Simulation summary

rhombohedral InAlS₃ (R3c) by PET-OMat-S (machine-learned potential) -> volume 20 Å³/atom
LaRu3SiSb (P-6m2) by PET-OMat-S (machine-learned potential) -> volume 19 Å³/atom
orthorhombic vanadium dioxide (VO₂) (Pnma), (010) facet, 5.8 Å slab by DFT-PBE (remark: doubtful) -> work function 4.8 eV; vs observed: VO2 (P21/c): work function 4.81 eV
orthorhombic Al₂GaAs₃ (010) (Imm2), 6.1 Å slab by DFT-r2SCAN -> surface energy 0.9 J/m2
trigonal InAl₂N₃ (P3m1), neutral vacant In site (site 1 of 2), supercell size: 36 atoms by DFT-PBEsol (remark: doubtful: the moment doesn't fit the electron count, so bands are partly filled on this k-mesh) -> net spin moment of the cell 2.356 μB, largest spin moment on one atom 0.542 μB
monoclinic TaNbO₅ (P2/m), N atom occupying an O lattice site (site 6 of 6), 10% N doping by DFT (LDA) -> computed widest gap near the Fermi level 1.336 eV, computed gap between filled and empty levels 0.000 eV
Mo4S3Se5 (P3m1), V substituting for Mo (site 2 of 4), 1 in 12 by r2SCAN+D3(BJ) -> lattice constant a 3.254 Å, lattice constant c 25.32 Å, mean distance from the doped site to its 6 nearest neighbours 2.416 Å, change in volume per atom -0.635 %
tetragonal ordered Ga₀.₈Al₀.₂As (I4̄) by PET-OMat-S (machine-learned potential) -> volume 24 Å³/atom
monoclinic Bi₂InSbS₂Te₄ (Pm), free-standing 2D crystal, 1-layer-thick film by PBE+D3(BJ) -> computed band gap 0.8 eV
Mg3ZnO4 (R-3m), (11-20) surface, 7.5 Å film by DFT-PBEsol -> electron affinity 3.3 eV
MnP-type PtGe (Pnma), (100) surface, 11.5 Å film by DFT-PBEsol -> work function 4.9 eV
AlBSb2 (P3m1), Te substituting for Sb (next to 1 Al and 3 B), 1 in 18 by DFT-PBEsol -> density of states within about 0.4 eV of the Fermi level 0.173 states/eV per atom
trigonal CSi₃ (112̄0) (P3m1), 8.4 Å slab by DFT (LDA) -> electron affinity 4.6 eV
Cd2SeTe (R3m), neutral Te-on-Se antisite, 28-atom cell, from the pure elements by vdW-DF (remark: doubtful: it includes the strain energy of another functional's geometry) -> defect formation energy 0.7 eV
trigonal Ni₂In₃ (0001) (P3̄m1), 5.3 Å slab by DFT-PBE (remark: doubtful: it includes the strain energy of another functional's geometry) -> surface energy 1.0 J/m2
CdHgSe2 (P-4m2), Al substituting for Hg, under +0.5% of biaxial strain in the (001) plane, 25% Al by DFT-PBE -> computed gap between filled and empty levels 0.000 eV
cubic ordered Ta₀.₅Nb₀.₅Co₂ (F4̄3m), neutral vacant Co site, supercell size: 24 atoms by DFT-PBE (remark: doubtful) -> net spin moment of the cell 0.003 μB, largest spin moment on one atom 0.000 μB, spin polarisation near the Fermi level -5.04 %
orthorhombic PtNiSi₂ (Pmn2₁) by MACE-MPA-0 (machine-learned potential) -> energy of formation -0.6 eV/atom
titanium dioxide-II, N atom occupying an O lattice site, 1 out of 16 by SevenNet-0 (machine-learned potential) -> substitution energy 4.4 eV
Na3AuS2 (R-3c), neutral H interstitial, 24-atom cell, from the pure elements by DFT-PBE (remark: doubtful: it includes the strain energy of another functional's geometry) -> defect formation energy 1.6 eV
Pt2SSe3 (Cm), sheet, 1 layer by r2SCAN+D3(BJ) -> cleavage energy 0.4 J/m2
tetragonal Pb₂TiVO₆ (P4/mmm) by DFT (LDA) -> bulk modulus 213 GPa
orthorhombic PtSn₄ (001) (Ccce), 9.6 Å slab by DFT-r2SCAN -> work function 4.5 eV; vs observed: PtSn4 (orthorhombic PtSn4, Ccce): work function 4.7 eV (film, (010) face, photoemission secondary electron cut-off)
tetragonal perovskite strontium hafnate (100), 5.8 Å slab by DFT-PBEsol -> electron affinity 1.2 eV
orthorhombic HInO₂ (100) (Pmn2₁), 4.9 Å slab by DFT-PBEsol -> electron affinity 4.6 eV
SnPt2S2Se4 (C2), sheet, 2 layers by DFT-PBEsol (remark: doubtful) -> mean electron mass 1.36 m_e
tetragonal LaRu₂P₂ (I4/mmm), Te atom occupying a P lattice site, 1 out of 10 by DFT-r2SCAN -> lattice constant a 4.050 Å, lattice constant c 11.13 Å, mean distance from the doped site to its 4 nearest neighbours 2.612 Å, change in volume per atom 2.800 %
tetragonal W₃ReO₁₂ (P4/mmm) by DFT-r2SCAN (remark: doubtful) -> density of states within about 0.4 eV of the Fermi level 0.113 states/eV per atom
monoclinic magnesium metasilicate (MgSiO₃) (C2/m), Al atom occupying a Mg lattice site, 1 out of 6 by DFT-PBE (remark: doubtful) -> net spin moment of the cell 0.332 μB, largest spin moment on one atom 0.054 μB
aluminum nitride (AlN), neutral vacant Al site in a sheet, supercell size: 32 atoms by optB88-vdW -> work function 5.2 eV
monoclinic zirconia (010) (P2₁/c), 5.2 Å slab by HSE06@PBE -> electron affinity 1.4 eV; vs observed: ZrO2 (phase not stated): electron affinity 2.4 eV
monoclinic cadmium chloride (CdCl₂) (C2/m), Ga atom occupying a Cd lattice site, 1 out of 12 by PET-OMat-S+D3(BJ) (machine-learned potential) -> substitution energy 1.1 eV